Computed values

Task: estimate the MACE-MPA-0 (machine-learned potential) result for Ni$_{7}$Pd$_{2}$ [P-31m, No. 162].
Answer: volume per atom 12.1 Å³ per atom

Task: estimate the r²SCAN result for ZnSnP14 [Pnma].
Answer: volume per atom 21.2 Å³ per atom

Task: estimate the GGA-PBEsol result for MgIr2Si2 [Pmmn].
Answer: volume per atom 15.2 Å³ per atom

Task: estimate the r²SCAN result for BiPb$_{2}$NbO$_{6}$ [Amm2, No. 38].
Answer: volume per atom 17.0 Å³ per atom

Task: estimate the GGA-PBEsol result for Ag$_{2}$NiAu [P4/mmm, No. 123].
Answer: volume per atom 15.1 Å³ per atom

Q: What does r²SCAN give for Ni$_{4}$Co$_{4}$Si$_{3}$Ge [Pm, No. 6]?
A: The volume per atom is 10.7 Å³ per atom.

Task: estimate the WC result for PdAu$_{5}$Cu$_{4}$ [Cmmm, No. 65].
Answer: volume per atom 14.6 Å³ per atom

Task: estimate the TM result for Ga$_{2}$AlB$_{2}$N$_{5}$ [R3m, No. 160].
Answer: volume per atom 9.0 Å³ per atom

Q: What does HSE give for V$_{3}$Mo$_{3}$Sn$_{2}$ [R-3, No. 148]?
A: The volume per atom is 15.5 Å³ per atom.

Task: estimate the r²SCAN result for Mg$_{4}$IrPtAl$_{2}$ [P-6m2, No. 187].
Answer: volume per atom 17.5 Å³ per atom

Task: estimate the AM05 result for BaRh$_{3}$Sn$_{2}$ [P6/mmm, No. 191].
Answer: volume per atom 20.5 Å³ per atom

Q: What does PET-OMAD-S+D3(BJ) (machine-learned potential) give for As4Te3S3 [Cm]?
A: The volume per atom is 22.3 Å³ per atom.

Task: estimate the HSE result for SrBi2SnO6 [R3] (-0.8% biaxial strain in the (10-10) plane).
Answer: volume per atom 16.9 Å³ per atom

Task: estimate the r²SCAN+D3(BJ) result for SiO$_{2}$ [P-3m1, No. 164].
Answer: volume per atom 9.3 Å³ per atom
In the lab, SiO2 (P3221) shows a volume of 12.55 Å³/atom (diffraction).

Task: estimate the SevenNet-l3i5 (machine-learned potential) result for MnPdNi [C2/m, No. 12] (P = 7.5 GPa) (remark: doubtful: it relaxed to a cell whose proportions differ from the given one's by over 8%).
Answer: volume per atom 12.4 Å³ per atom

Task: estimate the MEAM (force field) result for Mn$_{13}$Fe$_{3}$ [Amm2, No. 38].
Answer: volume per atom 12.4 Å³ per atom

Task: estimate the r²SCAN+D3(BJ) result for C$_{48}$H$_{26}$N$_{20}$ [P-1, No. 2] (P = 4.5 GPa).
Answer: volume per atom 8.8 Å³ per atom
In the lab, C48H26N20 (P-1) at ambient pressure shows a volume of 10.90 Å³/atom (200 K, diffraction).

Task: estimate the PET-OMAD-S (machine-learned potential) result for Sr$_{4}$Ir$_{4}$Ga$_{2}$SiGe [I4mm, No. 107].
Answer: volume per atom 22.6 Å³ per atom

Task: estimate the MACE-MPA-0 (machine-learned potential) result for Cd$_{3}$Mg$_{3}$Se$_{2}$Te$_{4}$ [Cm, No. 8].
Answer: volume per atom 33.4 Å³ per atom

Task: estimate the HSE result for Na$_{3}$Mn$_{2}$BiO$_{6}$ [C2/m, No. 12] (P = 15 GPa).
Answer: volume per atom 10.8 Å³ per atom

Q: What does GGA-PBEsol give for SrLaAgSe$_{3}$ [C2/m, No. 12] (+0.75% equibiaxial strain in (010))?
A: The volume per atom is 27.2 Å³ per atom.

Task: estimate the GGA-PBEsol result for BaSrSc$_{2}$F$_{10}$ [C2, No. 5].
Answer: volume per atom 17.9 Å³ per atom

Q: What does r²SCAN give for NaH$_{6}$PO$_{6}$ [P2$_{1}$2$_{1}$2$_{1}$, No. 19] (P = 2.5 GPa)?
A: The volume per atom is 8.7 Å³ per atom.
As measured, NaH6PO6 (P212121) at ambient pressure has a volume of 9.77 Å³/atom (diffraction).

Q: What does HISS give for PtNi$_{2}$Ge$_{4}$ [R-3m, No. 166]?
A: The volume per atom is 14.9 Å³ per atom.

Task: estimate the GGA-PBEsol result for C40 CrSi2 [P6222].
Answer: volume per atom 11.6 Å³ per atom
As measured, it has a volume of 12.02 Å³/atom (diffraction).

Task: estimate the r²SCAN result for Mg$_{2}$Zn$_{3}$S$_{5}$ [Imm2, No. 44] (uniaxial strain ∥ [010]: -1%).
Answer: volume per atom 20.6 Å³ per atom

Task: estimate the r²SCAN result for Pb$_{4}$ZnSe$_{3}$Te$_{2}$ [R-3m, No. 166].
Answer: volume per atom 29.1 Å³ per atom

Q: What does r²SCAN give for BaCu2Si [R3m]?
A: The volume per atom is 21.6 Å³ per atom.

Task: estimate the PET-OMat-S (machine-learned potential) result for LaScAl2O6 [P-3m1] (+1.5% uniaxial strain along [11-20]).
Answer: volume per atom 12.2 Å³ per atom

Q: What does r²SCAN+rVV10 give for Ge$_{3}$Sc$_{2}$Se$_{3}$Te$_{3}$ [R3m, No. 160]?
A: The volume per atom is 26.7 Å³ per atom.

Task: estimate the r²SCAN result for tetragonal Pb4SSeTe2 [P4/mmm, No. 123].
Answer: volume per atom 31.7 Å³ per atom

Q: What does GGA-PBEsol give for monoclinic SrBiO$_{3}$?
A: The volume per atom is 15.4 Å³ per atom.
In experiments on SrBiO3 (P21/c), the volume is 15.38 Å³/atom (diffraction).